## HgS in P3m1, no. 156
GGA-PBEsol results
V/N: 25.4 Å^3/atom
lab value: HgS (F-43m): volume = 25.05 Å³/atom (diffraction)

## In2SnS in I-42d, no. 122, +1.5% biaxial strain in the (001) plane
r²SCAN results
V/N: 31.5 Å^3/atom

## W3Co2Al3 in P-62m
HSE results
V/N: 14.1 Å^3/atom

## LaAlF6 in Fm-3m, no. 225, +1% uniaxial strain along [110]
GGA-PBEsol results
V/N: 17.7 Å^3/atom

## Mg8SeTe7 in Pmm2, +1.5% uniaxial strain along [010]
SCAN results
V/N: 32.7 Å^3/atom

## ordered Mg2PdGa0.5Al0.5 in P-6, no. 174
GGA-PBEsol results
V/N: 17.7 Å^3/atom

## PdGe2 in Cmce, no. 64
r²SCAN results
V/N: 17.4 Å^3/atom

## Zr3Si5C8 in P3m1, no. 156
PET-OMat-S (machine-learned potential) results
V/N: 12.8 Å^3/atom

## Zr5S4 in I4/m, no. 87
GGA-PBEsol results
V/N: 19.9 Å^3/atom

## NaBaCdBi in P4/nmm, no. 129
r²SCAN results
V/N: 34.0 Å^3/atom

## TiSi in Pm-3m, no. 221
rMS-RPBEl results
V/N: 15.1 Å^3/atom

## CoPt2Ni5 in I4/mmm, no. 139, +1.5% uniaxial strain along [001]
GGA-PBEsol results
V/N: 11.7 Å^3/atom

## TiNb15 in Pm-3m, no. 221, +1.6% biaxial strain in the (110) plane
PET-OMAD-S (machine-learned potential) results
V/N: 17.6 Å^3/atom

## ScCu2Zn in Fm-3m, no. 225
GGA-PBEsol results
V/N: 14.2 Å^3/atom

## NiAgCu2In2 in P3m1, no. 156
r²SCAN results
V/N: 15.3 Å^3/atom

## MnTiSb2 in P-3m1, spins parallel
r²SCAN results
remark: doubtful
V/N: 21.8 Å^3/atom

## C2Br3N in P2_1/c, no. 14, at 1.5 GPa
LDA results
V/N: 20.6 Å^3/atom

## HfPd2CoSi4 in Pm
GGA-PBEsol results
V/N: 14.3 Å^3/atom

## MgAg2Sn in P4/mmm
HSE results
V/N: 19.6 Å^3/atom

## cubic Pt3Al
GGA-PBEsol results
V/N: 14.5 Å^3/atom

## Ga5AlAs4Sb2 in P3m1
PET-OMAD-S (machine-learned potential) results
V/N: 24.6 Å^3/atom

## ordered Hf0.75Ti0.25SSe in P-3m1, no. 164
rev-vdW-DF2 results
V/N: 22.6 Å^3/atom

## NbWSi2C4 in P3m1, no. 156
r²SCAN-L results
V/N: 11.9 Å^3/atom

## Y8Te3 in R-3m, at 2 GPa
r²SCAN results
V/N: 31.1 Å^3/atom

## La3Ni2O6 in I4/mmm
r²SCAN results
V/N: 13.7 Å^3/atom
lab value: volume = 13.83 Å³/atom (298 K, diffraction)

## K2SrCd2Te4 in C2/m, no. 12
PET-OMat-S (machine-learned potential) results
V/N: 37.7 Å^3/atom

## ordered Hg0.6Cd0.4S in R3m, no. 160
Stillinger-Weber (force field) results
V/N: 25.0 Å^3/atom

## Zn6S3Se2Te in R3m, no. 160
PET-OMat-S (machine-learned potential) results
V/N: 22.8 Å^3/atom

## Al3Ga3S6TeSe2 in Cm, no. 8, +1% biaxial strain in the (001) plane
GGA-PBEsol results
V/N: 23.4 Å^3/atom

## SiP in Pnnm, no. 58, at 8 GPa
LDA results
V/N: 15.7 Å^3/atom
lab value: SiP (Cmc21) at ambient pressure: volume = 20.64 Å³/atom (293 K, diffraction)

## MnScSb2 in P-3m1
HSE12 results
V/N: 24.4 Å^3/atom

## HfAgZn2 in Fm-3m, no. 225
HSE results
V/N: 16.7 Å^3/atom